{"formula": "CsCrTe2", "sg": "R3m", "case": "+1% biaxial strain in the (0001) plane", "xc": "WC", "remark": "doubtful", "hole eff. mass (directional harmonic avg.) [m_0]": 1.566}
{"formula": "B1 KBr", "case": "uniaxial [111] strain of -1.5%", "xc": "PBEsol+D3(BJ)", "relative permittivity ε_r (electronic contribution, averaged over directions)": 2.618, "polarization-averaged long-wavelength refractive index": 1.618, "optical anisotropy Δn (n_e − n_o)": -0.002, "expt.": "unstrained KBr (Fm-3m): refractive index = 1.559 (powder, at 589 nm, grain immersion); unstrained KBr (NaCl structure, Fm-3m): electronic permittivity = 2.33 (square of refractive index)"}